Crystal & Space group & Case & experiment & Theory & Volume [Å³ per atom] \\
\hline
WMoNb2S6Se2 & P1, no. 1 & - & - & GFN1-xTB (tight binding) & 16.8 \\
YNaRbCsCl6 & F-43m, no. 216 & - & - & DFT-r2SCAN & 30.4 \\
Ru3Ti5 & Im-3m, no. 229 & - & - & DFT-PBEsol & 14.5 \\
MgGeZnSe3 & P3m1, no. 156 & - & - & SCAN+rVV10 & 20.4 \\
Rn & Im-3m, no. 229 & - & - & BEEF-vdW & 81.1 \\
GaTlTe2 & Ama2, no. 40 & - & GaTlTe2 (I4/mcm): volume = 30.48 Å³/atom (diffraction) & PET-MAD-S 1.6 (machine-learned potential) & 41.1 \\
UPAs & P4/nmm, no. 129 & - & - & PET-OMat-S (machine-learned potential) & 19.7 \\
SnZrS4 & P-4m2, no. 115 & -2% strain applied along the [001] axis & - & DFT-PBEsol & 22.8 \\
Ge2Sb2Se5 & Cm, no. 8 & +0.5% strain applied along the [100] axis & - & SOGGA & 24.6 \\
AgCuAu2Sn2 & Immm & - & - & DFT-PBEsol & 18.7 \\
Pt2NbLi & P4/mmm, no. 123 & - & - & DFT-PBEsol & 14.2 \\
In2Co & Fm-3m, no. 225 & - & In2Co (Fddd): volume = 18.46 Å³/atom (diffraction) & OFR2 & 19.0 \\
Ta2MoWPt2Al10 & Fmm2 & at 5 GPa & - & PET-OMAD-S (machine-learned potential) & 14.7 \\
CoZr2As2 & P63/mmc, no. 194 & - & - & DFT-r2SCAN & 17.4 \\
Ga2Y3SiGe & Cm, no. 8 & - & - & r2SCAN+SOC & 21.9 \\
HgFeCd2Te4 & Pmm2, no. 25 & - & - & DFT-r2SCAN & 33.4 \\
hexaiodobenzene (C6I6) & - & - & volume = 25.07 Å³/atom (100 K, diffraction) & r2SCAN+D3(BJ) & 25.4 \\
Cu4Pd4La3 & Immm, no. 71 & +0.5% strain applied along the [100] axis & - & DFT-HSE06 & 19.9 \\
Be2GeSiAs4 & Ama2, no. 40 & - & - & DFT-r2SCAN & 19.4 \\
ScNa2AsSe2S2 & P2/m, no. 10 & - & - & DFT-r2SCAN & 21.6 \\
HgSn2Pb2S5 & Cm, no. 8 & +1.5% equibiaxial strain in (001) & - & DFT-r2SCAN & 26.3 \\
Hg7S2Te5 & R3m & at 1 GPa & - & DFT-PBEsol & 31.2 \\
AlTa5 & C2/m, no. 12 & 3 GPa & - & DFT-r2SCAN & 17.5 \\
Pb2Li2KCl8 & P-1, no. 2 & - & - & DFT-r2SCAN & 29.3 \\